Computed values

Compound; Symmetry; Case; measured; Theory; Remark; Result
monoclinic CrCsP2Se7; C2; +1% uniaxial strain along [100]; -; PBE; -; "largest spin moment on one atom 2.846 μB; energy relative to the unstrained cell 0.420 meV/atom; uniaxial stress, positive in tension 0.437 GPa"
tetragonal ZrHfO4; P-4m2; -1.2% biaxial strain in the (001) plane; -; r2SCAN; -; "energy relative to the unstrained cell 6.500 meV/atom; mean in-plane stress, positive in tension -7.553 GPa"
orthorhombic Ni3Pd3Li2; Pbam; -; -; PBE; -; volume 13 Å³ per atom
Hf2ZrNbO8; Amm2; +4.5% shear strain between [001] and [010]; -; PET-OMat-S (machine-learned potential); -; "energy relative to the unstrained cell 1.579 meV/atom; shear stress 0.795 GPa"
monoclinic SnSiO4; P2_1/c; +2.4% biaxial strain in the (001) plane; -; revPBE; -; electron effective mass 0.29 electron masses
trigonal CuNiIr; P3m1; -; -; vdW-DF2; -; volume 14 Å³ per atom
tetragonal TaO2Cl; P4/mmm; -; -; PBEsol; -; formation energy -2.2 eV per atom
CuAlCl4; P2/m; +2.4% uniaxial strain along [100]; -; LDA; -; electron effective mass 0.44 electron masses
cubic Ti2SrBaO6; Fm-3m; -3% uniaxial strain along [111]; Ti2SrBaO6 (alloy, Pm-3m): band gap 3.46 eV (film, optical absorption edge); HSE06; -; calculated band gap 3.2 eV
rhombohedral PbGe4Se3Te2; R3m; -; -; PET-OMAD-S (machine-learned potential); -; bulk modulus 39 GPa
rock-salt InN; Fm-3m; -0.75% uniaxial strain along [001]; unstrained InN (P63mc): density 6.81 g/cm³ (298 K); r2SCAN; -; "density 8.466 g/cm³; mean distance to the nearest neighbour 2.314 Å; shortest distance from N to its first shell of neighbours 2.314 Å; longest distance from N to its first shell of neighbours 2.337 Å; mean transverse strain 0.240 %"
tetragonal NbZrO4; P4/mmm; -; -; r2SCAN; -; density of states within about 0.2 eV of the Fermi level 0.736 states/eV per atom
orthorhombic Al5Y3N8; Cmm2; -; -; LDA; -; formation energy -1.6 eV per atom
SnSi2Ge3; Cc; -; -; PBEsol; -; energy relative to the Imm2 order -3.197 meV/atom
orthorhombic NiPdPtFe; Pmmm; +1.5% biaxial strain in the (010) plane; -; LAK; -; "density of states within about 0.2 eV of the Fermi level 0.528 states/eV per atom; mean Fermi velocity 4.344 10⁵ m/s; spin polarisation near the Fermi level -60.41 %; largest spin moment on one atom 3.484 μB"
tetragonal GaBAs2; P-4m2; -; -; HSE06; -; calculated smallest direct gap 1.371 eV
W2S3Se; P-6m2; P-6m2 order with 20% unlike pairs; -; r2SCAN; doubtful: it includes the strain energy of another functional's geometry; energy relative to the P-3m1 order with 20% unlike pairs -0.025 meV/atom
tetragonal ZnCa2P2; I4/mmm; -; -; PBEsol+D3(BJ); -; volume 24 Å³ per atom
trigonal Ga2InP2As; P3m1; at 4 GPa; -; HSE06; -; calculated band gap 1.3 eV
orthorhombic Cr4O5; Cmcm; -; -; PBE; -; formation energy -1.6 eV per atom
ScPO4; I-4; -; -; PBE; -; formation energy -2.9 eV per atom
monoclinic HgCd5S6; Cm; -; -; Stillinger-Weber (force field); -; volume 25 Å³ per atom
MnFe2Pt2Ni7; Pmmm; -; -; PBE; -; magnetic moment 1.2 μB per atom
Mg2HfGeO6; R3; -; -; r2SCAN; -; formation energy -2.9 eV per atom
trigonal La2Au2GeIn; P3m1; +1% uniaxial strain along [1-100]; -; PBE; -; volume 26 Å³ per atom
trigonal Zn4S3Te; P3m1; -; -; MACE-MPA-0 (machine-learned potential); -; "elastic constant C44 20.60 GPa; Poisson's ratio (Hill average) 0.315; longitudinal speed of sound in a polycrystal 4.454 km/s; transverse speed of sound in a polycrystal 2.315 km/s; elastic Debye temperature 274.0 K"
HfTi3O8; C222; -3% biaxial strain in the (001) plane; -; GFN1-xTB (tight binding); doubtful; hole mass (harmonic mean over directions) 1.937 m_e
trigonal Te; -; +1.5% uniaxial strain along [11-20]; -; LDA; -; "energy relative to the unstrained cell 0.721 meV/atom; uniaxial stress, positive in tension 0.466 GPa"
B20 NiSi; P213; +2% biaxial strain in the (001) plane, other dimensions held; -; PBE; -; "density of states within about 0.2 eV of the Fermi level 0.369 states/eV per atom; energy relative to the unstrained cell 9.734 meV/atom; mean in-plane stress, positive in tension 6.689 GPa"
14H-SiC; -; +0.8% uniaxial strain along [1-100]; -; r2SCAN; -; mean transverse strain -0.105 %
LiGaO2; P63/mmc; -; LiGaO2 (Pna21): band gap 5.6 eV (powder, optical band gap); PBE+D3(BJ); -; calculated smallest direct gap 2.923 eV
rock-salt NbC; Fm-3m; +2.25% biaxial strain in the (001) plane; unstrained NbC (Fm-3m): volume 11.16 Å³/atom (diffraction); PBE; -; volume 12 Å³ per atom